DFT results

When MgHgF4 (C2/c) is calculated with r2SCAN+rVV10, the ΔEf is -2.7 eV per atom.

When cubic perovskite BaMoO3 (Pm-3m) is calculated with r²SCAN, the ΔEf is -2.6 eV per atom. Measurements on BaMoO3 (Pm-3m) find a formation enthalpy of -1227 kJ/mol (give or take 0.031, at 298 K, by bomb calorimetry and emf).

When ZrRhGa5 (P4/mmm, tetragonal) is calculated with r²SCAN, the shear modulus G is 53 GPa and the elastic modulus (E) is 138 GPa.

When SrCaCl2F2 (P4/nmm, tetragonal) is calculated with r²SCAN, the ΔEf is -3.6 eV per atom.

We ran r²SCAN on ThCr2Si2-type LaIr2Si2 and found that its atomic volume is 18 Å3/atom. In experiments on it, the volume is 17.18 Å³/atom (diffraction).

We ran r2SCAN+U on FeAlO3 (R-3, rhombohedral) and found that its calculated minimum vertical gap between the valence and conduction bands is 2.51 eV.

We ran HSE on tribarium silicate (I4/mcm, tetragonal) and found that its calculated minimum vertical gap between the valence and conduction bands is 5.07 eV, its ρ_calc is 5.76 g cm⁻³ and its ΔE vs. competing phases is -1 meV per atom.

When cubic pyrochlore scandium pyrogermanate is calculated with r²SCAN, the r2SCAN high-frequency relative permittivity is 4.40.

When G-phase Hf6Co7Al16 is calculated with r²SCAN, the bulk modulus B is 144 GPa.

We ran r²SCAN on TiAu2 (I4/mmm, tetragonal) and found that its ρ_calc is 14.49 g cm⁻³, its ΔE vs. competing phases is 5 meV per atom, its energy of cohesion is 4.33 eV per atom and its electronic density of states at the Fermi level N(EF) is 0.41 per eV per atom.

When pyrochlore gadolinium ruthenate is calculated with r²SCAN, the ρ_calc is 7.79 g cm⁻³, the ΔE vs. competing phases is -14 meV per atom and the energy of cohesion is 6.08 eV per atom.

We ran RPBE on a (001) slab of CuAuSn (I4/mmm, tetragonal) and found that its RPBE adsorption energy of H is 0.50 eV, its RPBE adsorption energy of S is 0.28 eV and its RPBE adsorption energy difference E_ads(H) − E_ads(S) is 0.22 eV.